Within PET-OMat-S (machine-learned potential), Ba2Au4InSi3 (P-4m2) is found to have an incompressibility of 72 GPa. VTe2 (vanadium ditelluride) (R3m) was studied in HSE06+D3(BJ), where its calculated energy gap equals 0.00 eV. Fe2GaSi (P4/mmm) was studied in DFT-HSE06 (remark: doubtful: it includes the strain energy of another functional's geometry), where its formation energy per atom equals 0.25 eV/atom. CaPd4O8 (R-3m) (+1.5% (0001) biaxial strain) was studied in r2SCAN+rVV10, where its calculated energy gap equals 0.00 eV. Mn2V2Se3S3 (Pm) was studied in DFT-r2SCAN (remark: doubtful: the result may have an error that comes from the set-up or the analysis), where its mean distance between the Mn site and its first-shell neighbors equals 2.597 angstrom. Within HSEsol, C8H6N2O2Te4 (P-1) (+2% biaxial strain parallel to (010), zero out-of-plane strain) (remark: doubtful: the k-mesh, or the interpolation on it, may be too coarse) is found to have a calculated direct gap Eg,dir of 0.363 eV. Within DFT-r2SCAN, In2HfSiO7 (Cm) (-0.8% uniaxial strain along [001]) is found to have an atomic volume of 13.5 A^3/atom. Au2CdGeS4 (Pmn2_1) (+0.8% (100) biaxial strain) was studied in PET-OMat-S (machine-learned potential), where its energy difference ΔE with respect to the unstrained lattice equals 0.203 meV/atom and its average in-plane stress (tensile positive) equals 0.174 GPa. NbSnAs (P4/nmm) was studied in DFT-PBEsol, where its C33 equals 267.5 GPa, its C44 equals 11.87 GPa and its Voigt-Reuss-Hill Poisson ratio ν_VRH equals 0.359. LiAu2F4 (Fd-3m) was studied in DFT-r2SCAN, where its average DOS within approximately ±0.4 eV of the Fermi level equals 1.369 states/eV per atom. NaScAg2Cl6 (R3) (under 3 GPa) was studied in HSE06+BSE, where its binding energy E_bind of the lowest momentum-direct exciton equals 1.162 eV, its energy of the first bright exciton equals 3.439 eV and its n(589 nm) with excitonic effects equals 2.005. Within HSE06+D3, C6H4BBrO2 (C2/c) (-1.5% (001) biaxial strain) is found to have an effective mass of electrons of 1.45 m₀. TiCo (Pm-3m) (uniaxially strained by -2.4% along [111]) was studied in BEEF-vdW, where its calculated energy gap equals 0.00 eV. In the lab, unstrained TiCo (Pm-3m) shows a band gap of 0 eV (a metal, no gap). Within PBEsol+SOC, V2AlB2 (Cmmm) is found to have an average DOS within approximately ±0.2 eV of the Fermi level of 0.917 states/eV per atom, a largest atomic spin magnetic moment of 0.407 μB and a largest orbital moment magnitude on any atom of 0.006 μB. Within B1WC, MgAl2Se4 (Ima2) (Ima2 ordered phase) (remark: doubtful: it includes the strain energy of another functional's geometry) is found to have a ΔE relative to the P-42m configuration of 30.02 meV/atom. Within rev-vdW-DF2, HgF (mercurous fluoride) (F-43m) is found to have an atomic volume of 22.0 A^3/atom. In the lab, HgF (I4/mmm) shows a volume of 18.25 Å³/atom (diffraction). Within DFT-PBEsol, YSi2 (yttrium disilicide) (P6/mmm) is found to have an atomic volume of 18.6 A^3/atom. Measurements on it find a volume of 17.53 Å³/atom (diffraction). Within DFT-HSE06, Co2Ag2Rh3 (Cm) (in the Co2Ag2Cu3 lattice) is found to have a calculated energy gap of 0.00 eV. ScAlN2 (C2/m) was studied in DFT-r2SCAN, where its hole conductivity effective mass (directional harmonic mean) equals 0.434 m₀. TaCo4Cu (F-43m) was studied in SevenNet-l3i5 (machine-learned potential), where its atomic volume equals 12.2 A^3/atom. CrPt (Pmma) (-3% biaxial strain parallel to (001), zero out-of-plane strain) was studied in PBEsol+DMFT, where its max. long-lived d moment (PM state) equals 1.312 μB, its max. d-shell μ_inst equals 2.519 μB and its QP mass enhancement equals 2.199. ZrIr7 (Fm-3m) was studied in rMS-RPBEl, where its average DOS within approximately ±0.2 eV of the Fermi level equals 0.733 states/eV per atom. Within DFT-HSE06, Mg2TiSiN4 (Pmc21) is found to have a formation energy per atom of -1.32 eV/atom. KYHfTiO6 (F-43m) (under 4 GPa) was studied in PET-MAD-S 1.6 (machine-learned potential), where its atomic volume equals 12.2 A^3/atom. Within PET-OMAD-S (machine-learned potential), V3InN (Pm-3m) is found to have a formation energy per atom of -0.63 eV/atom. Within DFT-PBEsol, CdV2O6 (cadmium metavanadate) (P-31m) is found to have a hole conductivity effective mass (directional harmonic mean) of 0.829 m₀. Li4HF3 (Pm-3m) (uniaxial [111] strain of +1.5%, laterally clamped) was studied in DFT-HSE06, where its calculated energy gap equals 8.53 eV. Within DFT (LDA), CsLuTe2 (P63/mmc) is found to have an atomic volume of 35.3 A^3/atom. Within DFT-PBEsol, Ag3PSe4 (Pmn21) (+1.6% biaxial strain in the (100) plane, other dimensions held) (remark: doubtful: the gap is so narrow that the bands may be inverted) is found to have a hole conductivity effective mass (directional harmonic mean) of 0.808 m₀. Al2Se3 (Pna21) (at 1.5 GPa) was studied in evGW0@PBEsol, where its calculated energy gap equals 1.75 eV. In experiments on Al2Se3 (wurtzite, P63mc) at ambient pressure, the band gap is 3.1 eV (298 K). Within DFT-PBEsol, Ru2VO6 (Cmmm) (remark: without LO-TO splitting) is found to have a highest phonon wavenumber at q = 0 (without LO–TO splitting) of 778 cm^-1. CoNi2CuSn4 (P3m1) was studied in r2SCAN+rVV10, where its formation energy per atom equals -0.09 eV/atom.